At the HSE06+D3 level, sulfur(VI) fluoride (SF<sub>6</sub>) (Im-3m) (at 6 GPa) shows a theoretical E<sub>g</sub>^dir of 9.526 eV.
At the r2SCAN+D3(BJ) level, C<sub>9</sub>H<sub>6</sub>FeO<sub>8</sub> (P-1) (at 1.5 GPa) shows an average volume per atom of 10.3 Å³ per atom. In the lab, C9H6FeO8 (P-1) at ambient pressure shows a volume of 11.81 Å³/atom (100 K, diffraction).
According to GGA-PBEsol, UAsS (P4/nmm) has a magnetic moment per atom of 0.73 μB/atom. When it is measured, the saturation moment per atom is 0.39 μB (4.2 K, spontaneous moment from easy-axis magnetisation).
At the GGA-PBEsol level, γ′-TiCo<sub>3</sub> (ε<sub>biax</sub> = +3% in the (110) plane) shows a magnetic moment per atom of 0.69 μB/atom.
At the PET-OMAD-S (machine-learned potential) level, SrCuGa (P6<sub>3</sub>/mmc) shows a G<sub>Hill</sub> of 15.07 GPa, an aggregate Young's modulus Y (VRH) of 40.36 GPa, a C<sub>11</sub> of 84.74 GPa, a C<sub>12</sub> of 59.22 GPa, a C<sub>13</sub> of 32.44 GPa and a C<sub>33</sub> of 33.45 GPa.
According to r²SCAN, Sc<sub>4</sub>YN<sub>5</sub> (I4/m) has an average volume per atom of 12.1 Å³ per atom.
At the r²SCAN level, Al<sub>2</sub>BNP<sub>2</sub> (Cm) shows a directionally averaged hole effective mass (harmonic mean) of 0.393 m₀.
According to GGA-PBEsol, Ba<sub>2</sub>ReNiO<sub>6</sub> (Fm-3m) (using the Ba<sub>2</sub>UNiO<sub>6</sub> cell parameters) has a theoretical band gap of 0.00 eV.
At the GW (G0W0@r2SCAN) level, X2-scandium monosilicate (C2/c) (ε<sub>biax</sub> = +1.5% in the (001) plane) shows a theoretical band gap of 7.04 eV.
According to HSE, 10H-carborundum (P3m1) has an average volume per atom of 10.3 Å³ per atom. In the lab, SiC (P3m1) shows a volume of 10.34 Å³/atom (diffraction).
According to PET-OMAD-S (machine-learned potential), Hf<sub>5</sub>Ru<sub>3</sub> (P4/mmm) has an incompressibility of 152 GPa.
At the HSE06+D3 level, SiCl4 (I-43m) (at 2 GPa) shows a theoretical band gap of 7.19 eV.
According to TM, NbPt<sub>6</sub>Sn (P4/mmm) has a heat of formation of -0.54 eV per atom.
At the MACE-MPA-0 (machine-learned potential) level, HfGe (P6<sub>3</sub>/mmc) (remark: doubtful: it relaxed to a cell whose proportions differ from the given one's by over 8%) shows an average volume per atom of 19.9 Å³ per atom.
At the N12 level, Ca<sub>2</sub>FeRh<sub>3</sub> (R-3m) (remark: not the ground state; doubtful: it includes the strain energy of another functional's geometry) shows a heat of formation of -0.20 eV per atom.
According to SevenNet-0 (machine-learned potential), HfZrW<sub>2</sub>C<sub>2</sub>N<sub>2</sub> (C2/m) has a lowest ω<sub>opt</sub>(Γ) (< 0 if imaginary) of -100.3 1/cm.
At the GGA-PBEsol level, Mg<sub>2</sub>Cd<sub>2</sub>S<sub>3</sub>Se (Pmm2) shows a theoretical band gap of 1.79 eV.
At the GGA-PBEsol level, Au<sub>3</sub>AgIn<sub>3</sub>Sb<sub>2</sub> (I-4m2) shows an incompressibility of 81 GPa.
According to MS2, hexagonal boron nitride (-4.5% biaxial (0001) strain at constant perpendicular cell length) has an electron effective mass m* of 0.55 m₀.
According to GGA-PBEsol, ScCo2TaO6 (R3) (remark: doubtful: the cells may be in different spin or electronic states, so their differences needn't come from the stated change; without LO-TO splitting) has a highest-frequency Γ mode without LO–TO splitting of 705 1/cm.
According to GGA-PBEsol, Sc<sub>5</sub>SeS<sub>4</sub> (R-3m) (remark: without LO-TO splitting) has a highest-frequency Γ mode without LO–TO splitting of 337 1/cm.
At the r²SCAN level, famatinite-type In3GaAs4 (I-42m) (+1.5% uniaxial strain along [001]) shows a ⟨ε<sub>⊥</sub>⟩ of -0.503 %.
At the r2SCAN+rVV10 level, SrNiPb<sub>3</sub> (I4mm) (remark: doubtful: it includes the strain energy of another functional's geometry) shows a heat of formation of -0.30 eV per atom.
According to PET-OMat-S (machine-learned potential), Sc<sub>4</sub>SnC<sub>2</sub>Se (P-6m2) has an average volume per atom of 17.5 Å³ per atom.
At the r²SCAN level, A15 Nb3Al (Pm-3n) (-0.5% uniaxial strain along [001]) shows an electronic density of states near the Fermi level (within about 0.2 eV) of 1.459 states/eV per atom, an energy relative to the unstrained structure of -0.308 meV/atom and a uniaxial stress (tension positive) of 0.117 GPa.
At the PET-OMat-S (machine-learned potential) level, La<sub>2</sub>Ni<sub>2</sub>SnSiAs<sub>2</sub> (P4mm) shows a G<sub>Hill</sub> of 35.24 GPa, an aggregate Young's modulus Y (VRH) of 91.14 GPa, a C<sub>11</sub> of 131.6 GPa, a C<sub>12</sub> of 58.26 GPa, a C<sub>13</sub> of 40.87 GPa and a C<sub>33</sub> of 120.9 GPa.
At the vdW-DF-C09 level, FePd<sub>2</sub>Ni (P2/m) shows a lowest ω<sub>opt</sub>(Γ) (< 0 if imaginary) of 79.87 1/cm.
At the GLLB-SC level, W<sub>2</sub>SSe<sub>2</sub>Te (P3m1) (ε<sub>biax</sub> = +0.8% in the (0001) plane) shows a theoretical band gap of 0.82 eV.
According to r²SCAN, Cu<sub>3</sub>CaTe<sub>4</sub> (P-43m) has an electronic density of states near the Fermi level (within about 0.2 eV) of 0.807 states/eV per atom.
At the HSE level, Zr<sub>2</sub>Mo<sub>2</sub>CrC<sub>5</sub> (R3m) (uniaxial strain ε = +1% along [0001]) shows an electronic density of states near the Fermi level (within about 0.2 eV) of 0.165 states/eV per atom, a spin polarisation near the Fermi level of -8.17 % and a highest spin magnetic moment among all atomic sites of 2.491 Bohr magnetons.
At the MACE-MPA-0 (machine-learned potential) level, PdCo<sub>2</sub>NiGe<sub>4</sub> (Pm) shows a G<sub>Hill</sub> of 58.60 GPa, an aggregate Young's modulus Y (VRH) of 153.3 GPa, a Poisson's ratio (Voigt–Reuss–Hill average) of 0.308, an aggregate compressional wave velocity V<sub>P</sub> of 4.995 km/s, an aggregate shear-wave velocity V<sub>S</sub> of 2.632 km/s and a Θ<sub>D</sub> (elastic) of 362.9 K.
According to r²SCAN, TiW<sub>2</sub>Al<sub>5</sub> (P4/mmm) (+1% uniaxial deformation along [110], cell otherwise fixed) has a mean distance to the closest neighbouring atom of 2.736 Å, a shortest center-to-vertex distance in the Ti coordination polyhedron of 2.736 Å and a longest Ti–neighbour distance in the first coordination sphere of 2.808 Å.